| compound | symmetry | case | method | remark | result | experimental value |
|---|---|---|---|---|---|---|
| rhombohedral Al4InN5 | R-3m | - | DFT (PBE) | - | calculated band gap 2.9 eV | Al0.8In0.2N (alloy, P63mc): band gap 4.44 eV (film, in the basal plane, 300 K, spectroscopic ellipsometry) |
| W2TaReS8 | P-6m2 | +2% uniaxial strain along [11-20] | r²SCAN+D3(BJ) | - | density of states within about 0.4 eV of the Fermi level 0.310 states/eV per atom; spin polarisation near the Fermi level 17.68 %; largest spin moment on one atom 0.439 μB; energy relative to the unstrained cell 3.744 meV/atom; uniaxial stress, positive in tension 3.287 GPa | - |
| monoclinic HgCs2I4 | P21 | - | DFT (PBEsol) | - | hole mass (harmonic mean over directions) 0.611 m_e | - |
| LiI | Fm-3m | at 3 GPa | r2SCAN meta-GGA | - | melting point 1266 K | LiI (cubic, Fm-3m) at ambient pressure: melting point 469 °C, or 742 K |
| monoclinic CuAu2Co | C2/m | +2% biaxial strain in the (100) plane | DFT (PBEsol) | - | density of states within about 0.2 eV of the Fermi level 1.049 states/eV per atom; mean Fermi velocity 2.550 10⁵ m/s; spin polarisation near the Fermi level -73.39 %; largest spin moment on one atom 1.717 μB; energy relative to the unstrained cell 8.848 meV/atom; mean in-plane stress, positive in tension 4.702 GPa | - |
| trigonal In4Te2SeS | P3m1 | P3m1 order with 25% unlike pairs | PET-MAD-S 1.6+D3(BJ) (machine-learned potential) | - | volume 32 Å³ per atom | - |
| rhombohedral Au4Zr3 | R-3 | - | DFT (PBEsol) | - | volume 19 Å³ per atom | - |
| tetragonal GeBiSbS4 | I-4m2 | - | DFT (PBEsol) | - | density 5.398 g/cm³; mean distance to the nearest neighbour 2.691 Å; lattice constant a 5.481 Å; lattice constant c 10.89 Å; mean distance from the S site to its first shell of neighbours 2.735 Å | - |
| trigonal AlGaSc4As6 | P3m1 | - | DFT (PBE) | - | mean electron effective mass 0.13 electron masses | - |
| orthorhombic NbTiMo2N4 | Pmmm | - | AM05 | - | density of states within about 0.2 eV of the Fermi level 0.589 states/eV per atom | - |
| Pt2NCl | P-4m2 | - | LAK | without LO-TO splitting | highest zone-center phonon frequency 703 cm⁻¹ | - |
| cinnabar HgTe | - | +2.25% biaxial strain in the (0001) plane | DFT (PBE) | - | volume 34 Å³ per atom | unstrained HgTe (F-43m): volume 34.01 Å³/atom (diffraction) |